Computed values

Calculations on the barium manganese sulfide Ba2MnS4 (Fmmm, no. 69) with BEEF-vdW (remark: not the ground state) yield a net magnetic moment μ of 0.00 μB per atom.
With GGA-PBEsol, we obtain for Sc5In4Ge (P4/mmm) (+1.5% biaxial strain in the (110) plane) a volume per atom of 21.2 Å³/atom.
Calculations on Ag6GeSO8 (I41/amd) (+3% shear strain between [100] and [001]) with r²SCAN yield an average nearest-neighbour interatomic distance of 1.859 Å, a minimum first-shell distance around S of 1.480 Å and a d_max from S to its first coordination shell of 1.484 Å.
Calculations on M-YNbO4 with PBE0 yield a calculated minimum direct band gap of 6.138 eV. As measured, YNbO4 (C2/c) has a band gap of 4.1 eV (powder, absorption edge and luminescence excitation).